DFT results

We ran DFT-LDA on VSe (Cmcm) and found that its maximum spin magnetic moment on a single atom is 1.811 μB.
We ran GGA-PBE on MgCr2O4 (magnesium chromite) (Cmc21) (uniaxial [001] strain of -1%) and found that its maximum spin magnetic moment on a single atom is 2.280 μB, its E(ε) − E(0) is 0.858 meV per atom and its σ_uniaxial (tensile > 0) is -2.850 GPa. As measured, unstrained MgCr2O4 (phase not stated) has an ordered moment of 2.63 μB (for Cr, 4.2 K).
When CaMnTe2 (C2/m) (uniaxial [010] strain of -1.5%) is calculated with revPBE, the maximum spin magnetic moment on a single atom is 4.538 μB.
We ran r²SCAN on wolframite nickel tungsten oxide and found that its maximum spin magnetic moment on a single atom is 1.680 μB. Experiment gives it an ordered moment of 2.25 μB (for Ni, by neutron diffraction, on a single crystal).
When Ba3IrMn2O9 (R3m) (-4.5% biaxial strain parallel to (0001)) is calculated with GGA-PBE, the maximum spin magnetic moment on a single atom is 2.446 μB.
When K2Mn3O4 (C2/c) is calculated with r²SCAN, the maximum spin magnetic moment on a single atom is 4.360 μB.
We ran GGA-PBE on Cd3MnAs2I2 (P3m1) (+1% uniaxial strain along [1-100]) and found that its maximum spin magnetic moment on a single atom is 4.858 μB.
We ran PBE+U on As3Eu2Zn2 (C2/m) and found that its maximum spin magnetic moment on a single atom is 6.730 μB.
We ran optB88-vdW+U on Bi3Eu (P4/mmm) and found that its maximum spin magnetic moment on a single atom is 6.741 μB.
When AsRe4V9 (P63/mmc) is calculated with GGA-PBE, the maximum spin magnetic moment on a single atom is 0.000 μB.
When CFe4Ni2 (Fd-3m) is calculated with GGA-PBE, the maximum spin magnetic moment on a single atom is 2.700 μB.
We ran DFT-LDA on a two-dimensional (2D) nanosheet of TiCl3 (titanous chloride) and found that its maximum spin magnetic moment on a single atom is 0.817 μB.
We ran PBE+U on CoNi2O6Sb (R3) and found that its maximum spin magnetic moment on a single atom is 1.770 μB.
When AlO6RuTi2 (C2/m) (external pressure of 12 GPa) is calculated with GGA-PBE (remark: doubtful), the maximum spin magnetic moment on a single atom is 0.926 μB.
When Ba3MnO8V (R3m) (same cell size and shape as Sr3VMnO8) is calculated with LDA+U, the maximum spin magnetic moment on a single atom is 1.759 μB.
We ran LDA+U on CuCrO2 (copper(I) chromite) (C2/m) and found that its maximum spin magnetic moment on a single atom is 2.719 μB. In the lab, CuCrO2 (R-3m) shows an ordered moment of 2.8 μB (for Cr, give or take 0.2, the largest moment of an elliptical helix, at 5 K, by neutron diffraction, on a single crystal).
When Bi4K6MnNa3 (P63/mmc) is calculated with GGA-PBE, the maximum spin magnetic moment on a single atom is 3.790 μB.
We ran r²SCAN on Mn3O8Zn5 (Cm) and found that its maximum spin magnetic moment on a single atom is 4.430 μB.
When 4H-strontium manganese trioxide (P63/mmc) (-4.5% biaxial strain in (0001), no Poisson relaxation) is calculated with GGA-PBE (remark: not the ground state), the maximum spin magnetic moment on a single atom is 2.618 μB and the direction-averaged in-plane stress σ_ip (positive for tension) is -17.00 GPa. In experiments on unstrained SrMnO3 (Pm-3m), the ordered moment is 2.6 μB (for Mn, 77 K, neutron diffraction).
When Br6CeLa (P-6) (uniaxial [11-20] strain of +1%) is calculated with GGA-PBE, the maximum spin magnetic moment on a single atom is 0.957 μB, the E(ε) − E(0) is 0.138 meV per atom and the σ_uniaxial (tensile > 0) is 0.186 GPa.
When CoMgO10Zn8 (P3m1) is calculated with PBE+U, the maximum spin magnetic moment on a single atom is 2.700 μB.
We ran GGA-PBEsol on MnS (manganese monosulfide) (R-3m) (+1.6% biaxial strain parallel to (0001)) and found that its maximum spin magnetic moment on a single atom is 4.068 μB, its E(ε) − E(0) is 3.259 meV per atom and its direction-averaged in-plane stress σ_ip (positive for tension) is 2.191 GPa. Measurements on unstrained MnS (α, Fm-3m) find an ordered moment of 5 μB (for Mn, 4.2 K).
When Bi2FeAlO6 (Pmm2) (+2% biaxial strain in the (001) plane) is calculated with r2SCAN+rVV10 (remark: not the ground state), the maximum spin magnetic moment on a single atom is 4.060 μB.
We ran HSEsol on IKMgNiO6 (P312) (+2.4% biaxial strain parallel to (0001)) and found that its maximum spin magnetic moment on a single atom is 1.705 μB.
When Bi4F6Ni3O6 (I-43m) is calculated with PBE+U, the maximum spin magnetic moment on a single atom is 1.820 μB.
When Sr3Fe2O5 (Immm) (+0.5% biaxial strain in the (001) plane) is calculated with HSEsol, the maximum spin magnetic moment on a single atom is 3.350 μB. Experimentally, Sr3Fe2O5 (Immm) has an ordered moment of 2.76 μB (for Fe, at 1.4 K, by neutron diffraction, on a powder).
When BiFe2SbO6 (Cm) (+2% biaxial strain in the (100) plane) is calculated with r²SCAN, the maximum spin magnetic moment on a single atom is 4.076 μB.
When a two-dimensional (2D) nanosheet of BiTe3V is calculated with r2SCAN+D3(BJ), the maximum spin magnetic moment on a single atom is 2.224 μB.
When FeI3O9 (P63) ([0001] axis strained by +2.4%, remaining dimensions unchanged) is calculated with optB88-vdW (remark: not the ground state; doubtful), the maximum spin magnetic moment on a single atom is 3.924 μB. Measurements on unstrained FeI3O9 (P63) find an ordered moment of 4.08 μB (for Fe, 1.6 K, neutron powder diffraction).
When CoRuSi3 (P-4c2) is calculated with GGA-PBE, the maximum spin magnetic moment on a single atom is 0.000 μB.
We ran LDA+U on CuMoP2S6 (C2) and found that its maximum spin magnetic moment on a single atom is 1.696 μB.
We ran PBE+U on As2FeO7Rb2 (Cc) and found that its maximum spin magnetic moment on a single atom is 3.730 μB.